{"formula": "Ni2Co5Pt3", "sg": "P3m1", "xc": "DFT-PBEsol", "magnetic moment [μB/atom]": 1.06}
{"formula": "orthorhombic NbMoO₅", "sg": "Amm2, No. 38", "xc": "DFT-PBEsol", "magnetic moment [μB/atom]": 0.08}
{"formula": "BiMn2ScO6", "sg": "R3", "case": "-2.4% biaxial strain in the (0001) plane", "xc": "LDA+U", "magnetic moment [μB/atom]": 0.80}
{"formula": "tetragonal MnO₂", "sg": "P4₂nm, No. 102", "case": "+1% uniaxial strain along [110], other dimensions held", "xc": "DFT-r2SCAN", "magnetic moment [μB/atom]": 0.00}
{"formula": "tetragonal ordered CuMnAs₀.₅Sb₀.₅", "sg": "P4mm, No. 99", "case": "+1.2% uniaxial strain along [001]", "xc": "DFT-PBEsol", "remark": "not the ground state", "magnetic moment [μB/atom]": 1.17}
{"formula": "tetragonal Ti₇Cu₃Al₄", "sg": "P4mm, No. 99", "xc": "DFT-PBE", "magnetic moment [μB/atom]": 0.02}
{"formula": "trigonal Ba₂RuFeO₆", "sg": "P-3m1, No. 164", "xc": "DFT-r2SCAN", "magnetic moment [μB/atom]": 0.20}
{"formula": "MnCoB2", "sg": "Pmn21", "observed": "Co0.5Mn0.5B (alloy, Pnma): saturation moment per atom = 0.4245 μB (VSM)", "xc": "DFT-PBEsol", "magnetic moment [μB/atom]": 0.46}
{"formula": "orthorhombic FeCoNi", "sg": "Imm2, No. 44", "case": "+3% biaxial strain in the (001) plane, other dimensions held", "observed": "unstrained Fe0.3333Co0.3333Ni0.3333 (alloy, Fm-3m): saturation moment per atom = 1.7 μB (5 K, SQUID magnetometry)", "xc": "DFT (LDA)", "magnetic moment [μB/atom]": 1.64}
{"formula": "ZnFeO2", "sg": "P4/mmm", "xc": "DFT (LDA)", "magnetic moment [μB/atom]": 0.68}
{"formula": "hexagonal TiCrIr₂B₂", "sg": "P-62m, No. 189", "observed": "TiCrIr2B2 (phase not stated): saturation moment per atom = 0.0083 μB (2 K, at 5 T)", "xc": "DFT-PBE", "magnetic moment [μB/atom]": 0.16}
{"formula": "cubic TiWCo₄", "sg": "F-43m, No. 216", "case": "+2.25% biaxial strain in the (111) plane", "xc": "DFT-PBE", "magnetic moment [μB/atom]": 0.31}
{"formula": "Sr5Cr2SbO10", "sg": "I4/mmm", "xc": "PBE+U", "magnetic moment [μB/atom]": 0.00}
{"formula": "NiAs-type CrSb", "sg": "P6₃/mmc, No. 194", "case": "at 2.5 GPa", "xc": "DFT-PBE", "magnetic moment [μB/atom]": 1.22}
{"formula": "Cr3Si4As2", "sg": "C222", "case": "on the lattice of V3Si4As2", "xc": "DFT-PBEsol", "magnetic moment [μB/atom]": 0.17}
{"formula": "cubic Ag₂CoSb", "sg": "Fm-3m, No. 225", "case": "on the lattice of Ag2CoAl", "xc": "r2SCAN+rVV10", "remark": "doubtful", "magnetic moment [μB/atom]": 0.40}
{"formula": "rhombohedral YMnO₃", "sg": "R3, No. 146", "observed": "YMnO3 (hexagonal, P63cm): saturation moment per atom = 0.04 μB (in a saturating field, average per Mn over oxygen-deficient strained film on Al2O3 with coexisting ferromagnetic and antiferromagnetic regions, SQUID magnetometry)", "xc": "revPBE", "remark": "not the ground state", "magnetic moment [μB/atom]": 0.20}
{"formula": "rhombohedral YV₃B₄O₁₂", "sg": "R32, No. 155", "xc": "DFT-r2SCAN", "magnetic moment [μB/atom]": 0.10}
{"formula": "CoCu", "sg": "P-6m2", "case": "+0.8% biaxial strain in the (10-10) plane", "xc": "DFT-PBE", "magnetic moment [μB/atom]": 0.79}
{"formula": "CdMnCl₄", "case": "two-dimensional crystal", "xc": "PBE+U", "magnetic moment [μB/atom]": 0.83}
{"formula": "cubic CuAlCr₄S₈", "sg": "F-43m, No. 216", "xc": "PW91", "magnetic moment [μB/atom]": 0.85}
{"formula": "tetragonal La₂CoCuSb₄", "sg": "P-4m2, No. 115", "case": "+1.5% biaxial strain in the (001) plane", "xc": "DFT-PBEsol", "remark": "doubtful", "magnetic moment [μB/atom]": 0.07}
{"formula": "Pr2TiAlO6", "sg": "R-3", "case": "-0.5% uniaxial strain along [0001]", "xc": "DFT-PBE", "magnetic moment [μB/atom]": 0.50}
{"formula": "hexagonal Co₄GeBi", "sg": "P-6m2, No. 187", "xc": "DFT (LDA)", "magnetic moment [μB/atom]": 0.00}